First-principles data

DD-RSH-CAM with spin-orbit coupling predicts that monoclinic SrAl<sub>2</sub>O<sub>4</sub> (geometry: r2SCAN) has a calculated band gap of 8.29 eV. Measurements on it find an optical gap of 6.5 eV (onset of fundamental absorption in VUV spectra).